Simulation summary

| crystal | space group | case | experiment | method | remark | magnetic moment [μ_B/atom] |
|---|---|---|---|---|---|---|
| Ir2FeMo | Pmmm, orthorhombic | - | - | DFT (LDA) | not the ground state | 0.57 |
| CoCuCsS2 | I-4m2, tetragonal | uniaxial strain ε = +4.5% along [001] | - | DFT (r2SCAN) | - | 0.60 |
| PtNi5Co4 | Amm2, orthorhombic | [100], [001] shear strain component = +5.4% | - | DFT (PBEsol) | - | 1.03 |
| In5Pd4Mn | P4/mmm, tetragonal | - | - | DFT (PBEsol) | - | 0.31 |
| Cu3Ti2 | P4/nmm, tetragonal | - | - | r2SCAN+D3(BJ) | - | 0.08 |
| SnCoAu2 | Fm-3m, cubic | - | - | rev-vdW-DF2 | not the ground state; doubtful | 0.39 |
| VF3 | C2/m | - | - | rVV10 | - | 0.50 |
| TiCo | Pm-3m | - | - | DFT (r2SCAN) | - | 0.45 |
| MoPO5 | C2/c, monoclinic | at p = 4 GPa | - | DFT (PBEsol) | - | 0.14 |
| Ni2Co5Mn3 | P3m1, trigonal | - | - | DFT (PBEsol) | doubtful | 0.51 |
| TiTaO4 | C2/m | - | - | hybrid DFT (HSE06) | - | 0.17 |
| CuLi3F6 | R3, rhombohedral | - | - | PBEsol+U+D3(BJ) | - | 0.20 |
| CuRhFe | P4/nmm, tetragonal | - | - | DFT (PBEsol) | - | 0.80 |
| CrP2Se6 | R3, rhombohedral | +3% biaxial strain parallel to (0001) | - | rev-vdW-DF2 | - | 0.22 |
| D019 Fe3Ge | P63/mmc | - | saturation moment per atom = 1.65 μB (Ni3Sn type (D019), extrapolated to 0 K) | DFT (r2SCAN) | - | 1.91 |
| RhFe4Mn5 | P4/mmm, tetragonal | - | - | DFT (LDA) | - | 1.54 |
| Pt2CoPd | P4/mmm, tetragonal | - | - | DFT (PBEsol) | - | 0.73 |
| Ni12PtFe3 | P4/mmm, tetragonal | - | - | hybrid DFT (HSE06) | - | 1.27 |
| Fe3Mn | Pmma, orthorhombic | uniaxial ε_[100] = +4.5%, ε_⊥ = 0 | - | hybrid DFT (HSE06) | - | 2.99 |
| MnCdS2 | Cm, monoclinic | -0.5% biaxial strain parallel to (100) | - | SCAN | - | 0.00 |
| Fe2Co3 | P3m1 | -2% uniaxial strain along [0001] | - | BLYP | - | 1.69 |
| GaCoRuV | F-43m, cubic | - | GaCoRuV (alloy, Pm-3m): saturation moment per atom = 0.21 μB (5 K, VSM magnetisation isotherm up to 40 kOe) | hybrid DFT (HSE06) | - | 0.25 |
| SnAlCo2 | I4/mmm, tetragonal | - | - | SCAN+rVV10 | - | 0.36 |
| Fe3CrNb2 | P63/mmc, hexagonal | uniaxial strain ε = +2.4% along [0001] | - | DFT (r2SCAN) | doubtful | 0.95 |
| Sn3Np | Pm-3m, cubic | +4.5% biaxial strain parallel to (001) | - | DFT (r2SCAN) | - | 0.00 |
| Cu3Pt2Co2 | C2/m, monoclinic | - | - | DFT (r2SCAN) | - | 0.62 |
| Hf3RhMn2Al3 | P-62m | - | - | DFT (PBEsol) | - | 0.28 |
| Mn2FePtPd2 | P4mm | - | - | mBEEF | not the ground state | 2.09 |
| FeRu2LaO6 | R3, rhombohedral | +2.4% biaxial strain parallel to (0001) | - | OFR2 | - | 0.52 |
| MnH2 | I4/mmm, tetragonal | at p = 15 GPa | - | MS-B86bl | not the ground state | 0.00 |
| Ni7Fe6Pt | P4/mmm, tetragonal | at p = 6 GPa | - | BEEF-vdW | - | 1.45 |
| MgCo4Zn3 | P4/mmm | - | - | r2SCAN+rVV10 | - | 0.78 |